Simulation summary

According to PBEsol, BaK₂HfSe₃S (P1, triclinic) has a computed band-gap energy of 2.8 eV.

According to HISS, Mg₂HfTiO₆ (R3, rhombohedral) (-0.75% strain applied along the [0001] axis) has a computed band-gap energy of 6.2 eV.

According to WC, Heusler Rh2CuSn (Fm-3m) has a computed band-gap energy of 0.0 eV.

At the M06-SX level, MgTe (Fm-3m) (+1.5% biaxial strain in the (111) plane) shows a computed band-gap energy of 1.1 eV. As measured, unstrained MgTe (phase not stated) has a band gap of 3.5 eV (approximate value).

At the GW (G₀W₀@r2SCAN) level, SrAgI₂Br (C2, monoclinic) (using the BaAgI₂Br cell parameters) shows a computed band-gap energy of 4.3 eV.

At the CAM-B3LYP level, SrGa₂P₂ (R3̄m, rhombohedral) shows a computed band-gap energy of 3.1 eV.

According to PBEsol, HfPt2Cu (I4/mmm) has a computed band-gap energy of 0.0 eV.

At the LDA level, In2Al3N5 (R3m) (at 10 GPa) shows a computed band-gap energy of 1.1 eV.

At the HSE06 level, Hg4SSe2Te (Cmmm) shows a computed band-gap energy of 0.0 eV.

At the HSE06 level, BaSrMg2Ge2 (P4mm) shows a computed band-gap energy of 0.0 eV.

At the HSE12s level, Zn₄Si₃GeN₈ (P1, triclinic) shows a computed band-gap energy of 4.8 eV.

According to M06-2X, PdSe2Br6 (P-1) (at 3 GPa) has a computed band-gap energy of 4.4 eV.

According to HSE06, CsRb3Sr2Ca2As4 (Fmm2) (at 0.5 GPa) has a computed band-gap energy of 1.8 eV.

According to MS2, Sr₂InRh₃O₈ (R3m, rhombohedral) has a computed band-gap energy of 1.7 eV.

According to LDA, Ga₂Al₃As₅ (I4̄m2, tetragonal) has a computed band-gap energy of 1.3 eV.

At the HSE06 level, zinc blende SnGe (external pressure of 1.5 GPa) (remark: doubtful) shows a computed band-gap energy of 0.2 eV.

According to PBEsol, Sr₂MgZn (P4mm, tetragonal) has a computed band-gap energy of 0.0 eV.

At the HSE06+D3(BJ) level, Sn₂HfS₃Se₃ (P3m1, trigonal) shows a computed band-gap energy of 1.4 eV.

According to WC+SOC, MgCdTe2 (P-4m2) has a computed band-gap energy of 1.0 eV.

According to GW (G₀W₀@r2SCAN), K₂TeBr₆ (I4/m, tetragonal) has a computed band-gap energy of 3.8 eV. As measured, K2TeBr6 (P21/c) has an optical gap of 2.17 eV (optical).

At the r2SCAN0 level, LuBrI₂ (P2₁/m, monoclinic) (under biaxial strain of +0.75% in the (010) plane) shows a computed band-gap energy of 4.4 eV.

According to DSH, SrBeAsH (P3m1, trigonal) has a computed band-gap energy of 2.3 eV.

At the r2SCAN level, InAl2NAs2 (P3m1) (-1.5% biaxial strain in the (0001) plane, other dimensions held) shows a computed band-gap energy of 0.0 eV.

According to AM05, W3VN4 (Pm) has a computed band-gap energy of 0.0 eV.